When YHgIn (P63mc, No. 186) is calculated with r2SCAN, the enthalpy of formation is -0.6 eV per atom.
When the (3 3 2) face of Hf2Ni (I4/mcm, No. 140) (nonmagnetic calculation) is calculated with r2SCAN, the surface energy is 2.1 J/m^2.
When AgAlSnTe4 (I-4, No. 82) is calculated with r2SCAN, the enthalpy of formation is -0.3 eV per atom.
We ran r2SCAN on Pd2HfGa (Fm-3m, No. 225) and found that its ρ is 11.85 g/cm^3, its signed distance to the hull of all other phases (positive above) is 33 meV/atom, its cohesive energy of the solid is 5.12 eV per atom and its N(E_F) is 0.53 per eV per atom.
We ran r2SCAN on BaMg4Si3 (P4/mmm) and found that its volume per atom is 23 Å^3/atom. In the lab, it shows a volume of 22.90 Å³/atom (293 K, diffraction).
When the (1 0 1) face of Fe3Pt2 (I4/mmm, No. 139) is calculated with r2SCAN, the work function φ is 4.3 eV.
When MgNi4O8 (R-3m) is calculated with r2SCAN+U, the incompressibility is 127 GPa.
We ran HSE06 on K2P (R-3m, No. 166) and found that its computed bandgap is 0.6 eV.
When elpasolite Rb2NaScF6 is calculated with r2SCAN, the net magnetization is 0.0 μB per atom.
When Fe8Ga (R-3, No. 148) is calculated with r2SCAN, the incompressibility is 166 GPa.
When CaZn2N2 (P-3m1, No. 164) is calculated with HSE06, the computed lowest direct bandgap is 1.89 eV. In experiments on CaZn2N2 (P-3m1), the band gap is 1.9 eV (crystalline CaZn2N2, powder, 300 K, optical absorption).
When α-SnO (P4/nmm) is calculated with r2SCAN+rVV10, the incompressibility is 46 GPa. When SnO (P4/nmm) is measured, the bulk modulus is 35 GPa.
We ran r2SCAN on NaGe3P3 (Pmc21, No. 26) (remark: without LO-TO splitting) and found that its ω_max(Γ) is 400 cm^-1.
We ran a study of an altermagnet's splitting in HSE06 (with r2SCAN's k-mesh correction) on Bi3FeO6 (Cmc21) (remark: from a coarse k-mesh) and found that its average altermagnetic spin splitting (HSE06) is 0.025 eV.
When Mn3W(PO4)6 (R3, No. 146) is calculated with r2SCAN+U, the enthalpy of formation is -2.2 eV per atom.
We ran HSE06 on Cs2HfS3 (Cmcm, No. 63) and found that its computed lowest direct bandgap is 2.98 eV.
We ran r2SCAN+DMFT at 600 K with a fixed double counting, paramagnetic on YCo6Ga6 (Immm, No. 71) and found that its band gap of the paramagnetic state from DMFT is 0.0 eV, its highest DMFT-calculated instantaneous local moment along the quantization axis is 1.50 μ_B and its maximum persistent local magnetic moment along one axis in the paramagnetic state (DMFT) is 0.53 μ_B.
We ran HSE06 fit to orders on MgMnTi2O6 (R3, No. 146) (transition: Néel) and found that its HSE06 Weiss constant from a fit to ordered spin states is -23 K.
We ran r2SCAN+rVV10 on NiZr2Te4 (Cm, No. 8) and found that its enthalpy of formation is -0.9 eV per atom.
When CaIn2SnN4 (I-42m, No. 121) is calculated with HSE06, the computed bandgap is 1.4 eV.
When Sr3Pd4As4 (Pmmm, No. 47) is calculated with r2SCAN, the enthalpy of formation is -1.0 eV per atom.
We ran r2SCAN on Co3Os (P-6m2, No. 187) and found that its shear modulus is 119 GPa and its Young's modulus is 310 GPa.
When the (1 1 0) face of Pd4Au4Cd (I4/mmm, No. 139) is calculated with r2SCAN, the work function φ is 5.1 eV.
We ran r2SCAN+U on La3CuO6 (P2/m, No. 10) and found that its incompressibility is 128 GPa.